Calculated properties

With LDA, we obtain for cubic ordered GeTe0.25Se0.75 (space group Pm-3m, No. 221) an incompressibility of 68 GPa. In the lab, GeTe0.25Se0.75 (alloy, P63mc) shows a bulk modulus of 20 GPa (synchrotron powder XRD in a diamond anvil cell).
With PBEsol, we obtain for monoclinic La8AgCu2 (space group C2/m, No. 12) an incompressibility of 37 GPa.
Calculations on tetragonal Ta4Mo5 (space group I4/mmm, No. 139) with EAM (force field) yield an incompressibility of 232 GPa.
With PBEsol, we obtain for tetragonal Mg4AgGa5 (space group P4/mmm, No. 123) an incompressibility of 54 GPa.